1. ordered Mg0.5Zn0.5O (P3m1), neutral oxygen vacancy (V_O) (next to 3 Mg and 1 Zn), 36-atom cell, from the pure elements: PBEsol formation energy 5.40 eV
2. ordered InSe0.75S0.25, cadmium-on-indium substitution (Cd_In) (site 4 of 4) in a sheet, 25% Cd: PBEsol+D3(BJ) theoretical widest gap near the Fermi level 1.093 eV, theoretical gap between filled and empty levels 0.000 eV
3. ZnS (Cm), neutral S vacancy (site 5 of 5), 30-atom cell, S-rich: r2SCAN (remark: doubtful: it includes the strain energy of another functional's geometry) formation energy 3.91 eV
4. gallium(III) antimonide(110) slab, 17.3 Å film: LDA ionization potential 4.58 eV [experiment: ionisation energy 4.91 eV ((110) face)]
5. yttrium aluminum indium nitride (YAlInN3) (P3m1), (11-20)-oriented surface, 8.1 Å film: r2SCAN0 electron affinity 2.17 eV
6. zinc nickel chromium selenide (ZnNiCr4Se8) (F-43m): PET-OMat-S (machine-learned potential) bulk modulus 70 GPa
7. copper tin oxide (CuSnO2) (P4mm), 2D sheet, 3 layers: PBE+D3 (remark: doubtful: the k-mesh, or the interpolation on it, may be too coarse) work function 5.02 eV
8. barium cadmium phosphide (BaCd2P2) (P-3m1), (11-20)-oriented surface, 8.9 Å film: PBE electron affinity 3.15 eV
9. tantalum titanium silicide (TaTiSi2), (100)-oriented slab, about 7 Å thick (on the ordered crystal's own axes), with Nb for the outermost Ti: SCAN work function 4.15 eV
10. copper(II) oxide(101) slab (P42/mmc), 7.7 Å film: PW91 (remark: doubtful: it includes the strain energy of another functional's geometry) surface energy 0.63 J/m2
11. antimony oxysulfide (C2/m), 2D sheet, 2 layers: HSE06@PBE ionization potential 5.76 eV
12. triclinic dimagnesium diborate, gallium-on-magnesium substitution (Ga_Mg) (site 2 of 2), 12.5% Ga: PBE (remark: doubtful) largest spin moment on one atom 0.418 μB